Computed values

r2SCAN meta-GGA predicts that Li7Zr16N24 [Pmmm] has a density of 5.44 g/cm³, an energy above competing phases of 36 meV/atom, a cohesive energy of 6.28 eV/atom and a states at Fermi level of 0.15 per eV per atom.
r2SCAN+rVV10 predicts that the Ca$_{2}$ThBrF$_{5}$ (0001) surface [R$\bar{3}$m, No. 166] has a surface energy of 0.12 J/m².
r2SCAN meta-GGA gives MgHfGe$_{3}$O$_{9}$ [R$\bar{3}$, No. 148] a theoretical least direct gap of 4.98 eV.
r2SCAN meta-GGA gives NbAs [Pmmn] a density of 7.98 g/cm³, an energy above competing phases of 34 meV/atom, a cohesive energy of 5.41 eV/atom and a states at Fermi level of 0.25 per eV per atom. Experiment gives NbAs (tetragonal, I41md) a density of 7.93 g/cm³.
HSE06 with spin-orbit coupling where it matters, at 300 K gives MgGa2Te4 [I-4] a density-of-states mass of the holes in HSE06 of 1.13 mₑ.
r2SCAN meta-GGA predicts that BaSc4Te6 [P2/m] has a density of 5.11 g/cm³, a cohesive energy of 4.39 eV/atom and a states at Fermi level of 0.399 per eV per atom.
r2SCAN meta-GGA predicts that theta-TaN [P-6m2] has a bulk modulus of 361 GPa. Experiment gives it a bulk modulus of 351 GPa (powder, in situ high-pressure X-ray diffraction).
r2SCAN meta-GGA predicts that Be$_{2}$GaAl$_{3}$O$_{8}$ [P2$_{1}$/c, No. 14] has a bulk modulus of 232 GPa.
r2SCAN meta-GGA gives LiSrYbAlSbSe$_{2}$ [P6$_{3}$/mmc, No. 194] a formation energy of -1.48 eV per atom.
r2SCAN meta-GGA predicts that NbCuSi [P$\bar{6}$2m, No. 189] has a formation energy of -0.40 eV per atom.
r2SCAN meta-GGA predicts that Al2CS [P-4m2] has a volume of 15.2 Å³ per atom.
GGA-PBEsol predicts that BaLa$_{3}$Cu$_{20}$Au$_{4}$ [Pm, No. 6] has a theoretical band gap of 0.00 eV.
r2SCAN meta-GGA predicts that the Nb$_{6}$O (001) surface [P4$_{2}$/mnm, No. 136] has a surface energy of 2.04 J/m².
r2SCAN+rVV10 predicts that GaTe [P$\bar{3}$m1, No. 164] has a formation energy of -0.41 eV per atom. In the lab, GaTe (C2/m) shows a formation enthalpy of -78 kJ/mol (298 K, calorimetry).
r2SCAN+U gives Ni$_{27}$Os$_{2}$O$_{30}$ [P$\bar{1}$, No. 2] a volume of 9.4 Å³ per atom.
r2SCAN meta-GGA predicts that CuPaO4 [I4/mcm] (remark: the crystal is unstable) has an energy to give off O2 of -2.69 eV per molecule.
r2SCAN meta-GGA predicts that HfTiCN [R3m] has a volume of 11.0 Å³ per atom.
r2SCAN meta-GGA predicts that ZrPd$_{3}$ [P6$_{3}$/mmc, No. 194] has a volume of 16.0 Å³ per atom.
G0W0 with spin-orbit coupling predicts that cristobalite-type BAsO$_{4}$ [I$\bar{4}$, No. 82] has a theoretical band gap of 8.30 eV.
r2SCAN meta-GGA gives K2(NO2)(NO3) [P21/m] a density of 2.05 g/cm³, an energy above competing phases of 12 meV/atom and a cohesive energy of 3.85 eV/atom.
RPBE predicts that the (011) surface of Co2GaGe [Pmn21] has an adsorption energy of H by RPBE of -0.43 eV.
r2SCAN meta-GGA gives W4Ni2Rh3Ir7 [Pm] a formation energy of -0.32 eV per atom.
r2SCAN meta-GGA predicts that the Sr$_{3}$CaZrO$_{6}$ (21$\bar{3}$1) surface [R$\bar{3}$c, No. 167] has a surface energy of 1.10 J/m².
HSE06 hybrid DFT gives Sr$_{3}$TeO$_{6}$ [R$\bar{3}$, No. 148] a theoretical band gap of 4.58 eV.
r2SCAN+rVV10 predicts that CsCuThTe$_{3}$ [Cmcm, No. 63] has a shear modulus of 15 GPa and a Young's modulus of 37 GPa.
r2SCAN meta-GGA gives Ba$_{2}$Ca$_{3}$Si$_{2}$N$_{6}$ [C2/c, No. 15] a net magnetic moment of 0.00 μB per atom.
GGA-PBEsol predicts that Ru$_{8}$GeSi$_{7}$ [Pm$\bar{3}$m, No. 221] has a shear modulus of 118 GPa and a Young's modulus of 308 GPa.
r2SCAN meta-GGA gives the (100) surface of Na3VO4 [Pnma] a surface energy of 0.43 J/m².
r2SCAN meta-GGA predicts that Nb$_{31}$CrGe$_{15}$B [Cm, No. 8] has a shear modulus of 101 GPa and a Young's modulus of 257 GPa.
r2SCAN meta-GGA gives Nb$_{2}$O$_{5}$ [P2$_{1}$/c, No. 14] a bulk modulus of 132 GPa.
r2SCAN+rVV10 gives CuPt-ordered Ga$_{2}$SbAs [R3m, No. 160] a formation energy of -0.28 eV per atom.
r2SCAN+U predicts that Ge$_{7}$V$_{3}$O$_{20}$ [Cmmm, No. 65] has a bulk modulus of 256 GPa.